Simulation summary

We ran HSE06 hybrid DFT on LiGaMo2O8 (P-1, No. 2) and found that its BTE-calculated κ_latt in the direction of easiest heat flow at room temperature (DFT-HSE06) is 1.49 W/m·K.
When SrHfSiO5 (C2/c, No. 15) is calculated with r2SCAN+rVV10, the total magnetic moment per atom is 0.00 μ_B/atom.
When L21 Pd2MnSb is calculated with r2SCAN meta-GGA, the volume per atom is 16.7 Å³/atom. When it is measured, the volume is 16.48 Å³/atom (diffraction).
When Y4ZnGa3 (Pmm2, No. 25) is calculated with r2SCAN meta-GGA, the max. atomic moment is 0.10 μ_B, the magnetisation μ0M is 0.05 T, the spin polarization ratio at the Fermi energy (absolute value) is 24 % and the energetic preference for ferromagnetism over the lowest-lying alternative ordering is 7 meV per magnetic atom.